Computed values

Crystal  Symmetry  Case  Method  Remark  Result  lab value
Ba2TiSnO6  Pmm2, No. 25  (001)-plane biaxial strain: +0.75%  r2SCANh  -  theoretical band gap 3.08 eV  -
ordered Sr0.5Ca0.5  R-3m, No. 166  -  PET-OMat-S (machine-learned potential)  -  formation energy 0.03 eV/atom  -
B2 W0.5Mo0.5  Pm-3m, No. 221  -  EAM (force field)  -  energy relative to the Cmmm structure 11.30 meV/atom  -
Ba3Nb2SnO9  P4/mmm, No. 123  under 4 GPa pressure  PBE  -  density of states within about 0.4 eV of the Fermi level 0.201 states/eV per atom  -
AlSb  R-3m  -  PBE  -  density of states within about 0.2 eV of the Fermi level 0.548 states/eV per atom; mean Fermi velocity 12.92 10⁵ m/s  -
fcc nickel  -  -  PBEsol  -  volume 10.4 Å³/atom  volume = 10.94 Å³/atom (diffraction)
HfTiS2Se2  -  freestanding sheet, uniaxial strain ε_xx = +1.6%, x ∥ shortest lattice vector  PBEsol+SOC  -  density of states within about 0.2 eV of the Fermi level 0.090 states/eV per atom  -
Hf3Ti2Ga3  P63/mcm, No. 193  (0001)-plane biaxial strain: +1.2%  r2SCAN  -  strain normal to the (0001) plane -0.583 %  -
TaNbCN  Pm  +2% biaxial strain in the (001) plane  SevenNet-l3i5 (machine-learned potential)  -  volume 11.7 Å³/atom  -
Mg5Zn3Se6Te2  P1, No. 1  P1 ordered phase, 54% dissimilar pairs  PBE0@PBE  -  theoretical band gap 3.06 eV  -
ScSbS3  -  freestanding sheet  PBE  doubtful  ionization energy 6.68 eV  -
TaMoC2  P4/mmm, No. 123  -  PBE  -  formation energy -0.26 eV/atom  -
strontium titanate  Amm2, No. 38  -  r2SCAN  -  volume 12.0 Å³/atom  SrTiO3 (Pm-3m): volume = 11.91 Å³/atom (diffraction)
MgGeSn2O6  R3, No. 146  -  rev-vdW-DF2  -  volume 12.4 Å³/atom  -
iron carbonate  R-3c, No. 167  same cell size and shape as CoCO3  PBEsol  -  net magnetic moment 0.80 μB/atom  -
ordered W0.25Mo0.75Te2  Pm, No. 6  +0.5% [010] uniaxial strain  PBE+D3(BJ)  -  volume 24.4 Å³/atom  -